Simulation summary

compound & space group & system & theory & remark & result & measured \\
\hline
2H-WSe$_{2}$ & - & - & DFT (LDA) & without LO-TO splitting & highest-frequency Γ mode without LO–TO splitting 310 cm-1 & highest zone-centre phonon = 310 cm⁻¹ (resonant Raman scattering) \\
trigonal ordered In$_{0.25}$Ga$_{0.75}$Se$_{0.5}$S$_{0.5}$ & P3m1 & under biaxial strain of +1% in the (0001) plane & PET-OMat-S+D3(BJ) (machine-learned potential) & - & elastic strain energy 1.623 meV per atom; direction-averaged in-plane stress σ$_{ip}$ (positive for tension) 1.061 GPa & - \\
Ti2W2Cu & Cm & -1% uniaxial strain along [010] & MACE-MPA-0 (machine-learned potential) & - & volume 15 Å³ per atom & - \\
monoclinic I2 O5 & P2$_{1}$/c & under biaxial strain of +3% in the (010) plane & HSE06@PBE & - & theoretical bandgap 4.1 eV & - \\
monoclinic ordered Ta$_{0.5}$Nb$_{0.5}$O$_{2}$ & P2$_{1}$/c & -1.5% axial strain in the [100] direction & DFT-PBEsol & - & volume 12 Å³ per atom & - \\
monoclinic As2 Bi1 O8 Sb1 & Pm & +3% axial strain in the [001] direction & HSE06@PBE & - & theoretical min. direct gap 4.421 eV & - \\
rhombohedral As2 Ca1 Ga2 & R$\bar{3}$m & +1% axial strain in the [11$\bar{2}$0] direction & DFT-PBE & without LO-TO splitting & highest-frequency Γ mode without LO–TO splitting 263 cm-1 & - \\
Nb1 Se8 W3 & - & 2D slab & RPBE & doubtful: the average over energy may be far from the value at the Fermi level itself, and can even change the other way & density of states within about 0.2 eV of the Fermi energy 0.437 states/eV per atom & - \\
rhombohedral N2 Si1 Zn1 & R3m & under biaxial strain of +1.2% in the (0001) plane & DFT-PBEsol & - & lattice strain Δd/d$_{0}$ of the (0001) planes -0.616 % & - \\
orthorhombic As1 Ge1 P1 Zn1 & I2$_{1}$2$_{1}$2$_{1}$ & -1% axial strain in the [010] direction & HSE06@PBE & - & theoretical bandgap 1.3 eV & - \\
monoclinic Mo3 N7 Ti4 & C2/m & - & PET-OMAD-S (machine-learned potential) & - & incompressibility 279 GPa & - \\
tetragonal ordered Hf$_{0.5}$Zr$_{0.25}$Ti$_{0.25}$O$_{2}$ & I$\bar{4}$2m & - & HSEsol & - & theoretical min. direct gap 5.172 eV & - \\
rhombohedral Al1 N5 Y4 & R$\bar{3}$m & - & SevenNet-l3i5 (machine-learned potential) & - & polycrystalline shear modulus in the Voigt-Reuss-Hill approximation 75.97 GPa; Young's modulus E in the Hill approximation 197.9 GPa; single-crystal elastic constant C11 267.4 GPa; single-crystal elastic constant C12 138.6 GPa; single-crystal elastic constant C13 94.13 GPa; single-crystal elastic constant C33 313.3 GPa & - \\
rhombohedral Al4C3 & R-3m & - & DFT-PBEsol & - & theoretical bandgap 1.2 eV & band gap = 2.3 eV (single crystal, optical absorption) \\
PbSnSe2 & R-3m & - & DFT (LDA) & - & incompressibility 59 GPa & - \\
half-Heusler TaFeSb & - & under biaxial strain of -0.5% in the (001) plane & hybrid DFT (HSE06) & doubtful: the differences between the cells may be largely numerical noise or rounding & theoretical bandgap 1.6 eV & unstrained TaFeSb (F-43m): band gap = 0.53 eV (room-temperature FTIR reflectance) \\
rhombohedral H2 O3 Si2 & R$\bar{3}$ & +1.2% axial strain in the [0001] direction & rev-vdW-DF2 & doubtful & harmonic average of the effective mass of holes over crystal directions 7.061 m₀ & - \\
hexagonal Cu1 In1 Se2 & P6$_{3}$/mmc & - & PBEsol+U & without LO-TO splitting & highest-frequency Γ mode without LO–TO splitting 318 cm-1 & Cu1 In1 Se2 (I-42d): highest zone-centre phonon = 212 cm⁻¹ (unpolarised far-infrared reflectivity) \\
tetragonal zircon BiVO$_{4}$ & I4$_{1}$/amd & -1.2% axial strain in the [110] direction & DFT-PBE & without LO-TO splitting & highest-frequency Γ mode without LO–TO splitting 839 cm-1 & unstrained BiVO4 (I41/amd): highest zone-centre phonon = 858 cm⁻¹ (Raman) \\
delta-TiN & - & - & DFT (r2SCAN) & - & density of states within about 0.2 eV of the Fermi energy 0.411 states/eV per atom; average Fermi velocity 7.246 10⁵ m/s & - \\
half-Heusler NiTiSb & - & - & DFT-PBEsol & - & volume 17 Å³ per atom & volume = 16.92 Å³/atom (diffraction) \\
trigonal ordered GaTe$_{0.25}$Se$_{0.25}$S$_{0.5}$ & P3m1 & under biaxial strain of +0.5% in the (0001) plane & rVV10 & - & volume 26 Å³ per atom & - \\
ZrPdTe2S2 & P2/m & - & DFT (r2SCAN) & - & E$_{f}$ -0.7 eV per atom & - \\
orthorhombic Ni1 Sb2 & Pnnm & under biaxial strain of -0.5% in the (010) plane & PET-MAD-S 1.6 (machine-learned potential) & - & volume 21 Å³ per atom & unstrained Ni1 Sb2 (Pnnm): volume = 20.95 Å³/atom (diffraction) \\
S1 Te1 W1 & - & 2D slab & hybrid DFT (HSE06) & - & theoretical bandgap 1.9 eV & - \\
rutile-type IrO$_{2}$ & - & under biaxial strain of -1.5% in the (001) plane & MACE-MPA-0 (machine-learned potential) & - & elastic strain energy 6.331 meV per atom; direction-averaged in-plane stress σ$_{ip}$ (positive for tension) -6.289 GPa & - \\
trigonal ordered In$_{0.25}$Ga$_{0.75}$Se$_{0.25}$S$_{0.75}$ & P3m1 & biaxially strained by +1.6% in the (0001) plane, cell otherwise fixed & PBE+D3(BJ) & - & mean nearest-neighbour distance 2.442 Å; minimum first-shell distance around S 2.391 Å; maximum first-shell S–neighbour separation r$_{max}$ 2.509 Å & - \\
tetragonal Sb1 Te1 Th1 & P4/nmm & under biaxial strain of -1% in the (100) plane & DFT (r2SCAN) & - & theoretical bandgap 0.0 eV & - \\
tetragonal Pb4 S3 Se2 Sn1 & I4mm & -0.5% axial strain in the [100] direction & DFT (r2SCAN) & - & elastic strain energy 0.142 meV per atom; stress along the uniaxial loading direction (positive for tension) -0.311 GPa & - \\
Ca3SSe2 & P-6m2 & - & PBE+D3 & - & single-crystal elastic constant C33 117.0 GPa; single-crystal elastic constant C44 30.80 GPa & - \\
Bi3 Sb1 Te6 & - & 2D slab & HSE06+D3(BJ) & - & theoretical bandgap 1.3 eV & - \\
monoclinic Ag1 Al3 Cu1 & P2/m & +0.5% axial strain in the [100] direction & DFT-PBEsol & - & unit cell dimension a 5.309 Å; b-axis length 4.100 Å; lattice parameter c 7.499 Å; mass density 5.177 g/cm^3; mean nearest-neighbour distance 2.539 Å; minimum first-shell distance around Al 2.506 Å & - \\